According to HSEsol, hexagonal Ge3Si [P6_3mc] has a calculated smallest direct gap of 0.830 eV.
According to HSE06@PBE, rhombohedral zinc tin trioxide (ZnSnO3) [R32] (-2.4% biaxial strain in the (0001) plane) has a calculated smallest direct gap of 2.899 eV. Measurements on unstrained ZnSnO3 (R-3) find a band gap of 3.7 eV (powder, optical absorption).
According to PBE0@PBE, triclinic sodium orthoplumbate (Na4PbO4) [P-1] has a calculated smallest direct gap of 3.549 eV.
At the PW91 level, trigonal tellurium [P3_121] shows a calculated smallest direct gap of 0.171 eV. Experiment gives it a band gap of 0.33 eV (hexagonal).
According to PBE0, alpha-Bi2SeO5 [Aem2] (+1.6% biaxial strain in the (001) plane, other dimensions held) (remark: doubtful: the step to a band edge, which was taken from another method's bands, may not hold here) has a calculated smallest direct gap of 4.884 eV.
According to DFT (PBEsol), monoclinic SnWO5 [Pm] has a calculated smallest direct gap of 1.177 eV.
At the PBEsol0 level, FeSi-type RuSi [P213] (at 1.5 GPa) (remark: doubtful: the step to a band edge, which was taken from another method's bands, may not hold here) shows a calculated smallest direct gap of 1.460 eV. In the lab, RuSi (P213) at ambient pressure shows a band gap of 0.26 eV (electrical transport).
According to DFT (r2SCAN), InGaBN3 [Cm] has a calculated smallest direct gap of 1.580 eV.
According to PBE+SOC, trigonal HfSiC2 [P3m1] has a calculated smallest direct gap of 0.849 eV.
At the TPSS level, trigonal Rb2BaMgP2O8 [P-3m1] shows a calculated smallest direct gap of 5.774 eV.
According to DFT (PBE), wurtzite cadmium(II) sulfide [P6_3mc] (+1.5% biaxial strain in the (0001) plane) has a calculated smallest direct gap of 1.031 eV. In experiments on unstrained CdS (greenockite, P63mc), the band gap is 2.4 eV.
According to GW (G0W0 from PBE), Cu2InGaO4 [P-3m1] (at 3 GPa) has a calculated smallest direct gap of 2.336 eV.
At the GW (G0W0 from LDA) level, ScNbO4 [Cmmm] shows a calculated smallest direct gap of 3.621 eV. As measured, ScNbO4 (P2/c) has an optical gap of 4.8 eV (from a fit with excitons, not a Tauc plot, at room temperature, by diffuse reflectance, on a powder).
According to GLLB-SC, a nanosheet of W3S4Se2 (-1.2% biaxial strain in its plane) has a calculated smallest direct gap of 2.523 eV.
According to DFT (LDA), SnGeSi2O8 [Imm2] (-2% biaxial strain in the (010) plane) has a calculated smallest direct gap of 3.192 eV.
According to HSE06@PBE, trigonal Mo2SeTe3 [P3m1] has a calculated smallest direct gap of 1.266 eV.
At the DFT (LDA) level, Si3Sn [P-4m2] (+1.6% biaxial strain in the (001) plane, other dimensions held) shows a calculated smallest direct gap of 0.382 eV.
At the PW91 level, a nanosheet of SnSiSSe3 shows a calculated smallest direct gap of 0.538 eV.
At the DFT (PBEsol) level, monoclinic Ag2Al2SeS3 [C2] shows a calculated smallest direct gap of 1.628 eV.
At the hybrid DFT (HSE06) level, a nanosheet of bismuth iodide (BiI3) shows a calculated smallest direct gap of 3.446 eV.
According to hybrid DFT (HSE06), Pb2HfTiO6 [P4/mmm] (at 8 GPa) has a calculated smallest direct gap of 2.812 eV.
At the DFT (LDA) level, tetragonal Ga2SbAs [P-4m2] (+3.38% shear strain between [100] and [001]) (remark: doubtful: the gap is so narrow that the bands may be crossed or inverted) shows a calculated smallest direct gap of 0.107 eV. As measured, unstrained GaAs0.5Sb0.5 (alloy, F-43m) has a band gap of 0.81 eV.
At the hybrid DFT (HSE06) level, tetragonal In3P2As [I-4m2] shows a calculated smallest direct gap of 1.022 eV.
According to hybrid DFT (HSE06), CaCdZnO3 [P3m1] (-4.5% biaxial strain in the (0001) plane) has a calculated smallest direct gap of 2.004 eV.
At the DFT (LDA) level, trigonal lanthanum lutetium oxide (LaLuO3) [P3m1] (-1% uniaxial strain along [0001]) shows a calculated smallest direct gap of 4.302 eV. As measured, LaLuO3 (Pnma) has an optical gap of 5.6 eV (at an unstated temperature, on a single crystal).
At the HSE06@PBE level, rhombohedral LiSbTe2 [R-3m] shows a calculated smallest direct gap of 1.120 eV.
According to WC, a nanosheet of InSb3Te6 has a calculated smallest direct gap of 0.719 eV.
At the HSE06@PBE level, Ga2AlPAs2 [C2] (+2.25% biaxial strain in the (001) plane, other dimensions held) shows a calculated smallest direct gap of 1.664 eV.
At the DFT (LDA) level, β-zirconium chloronitride (-4.5% biaxial strain in the (0001) plane, other dimensions held) shows a calculated smallest direct gap of 2.506 eV. When unstrained ZrNCl (R-3m) is measured, the smallest direct gap is 3.4 eV (at an unstated temperature, by optical absorption).
At the HSE06@PBE level, SnSi7Ge8 [Cm] (-2.4% biaxial strain in the (100) plane) shows a calculated smallest direct gap of 0.903 eV.
At the PBE+rVV10L level, RbVCrO6 [Imma] (at 6 GPa) shows a calculated smallest direct gap of 0.992 eV.
According to AM05, orthorhombic WMoO6 [Pmm2] (-2.4% biaxial strain in the (001) plane) (remark: doubtful: the gap is so narrow that the bands may be crossed or inverted) has a calculated smallest direct gap of 0.762 eV.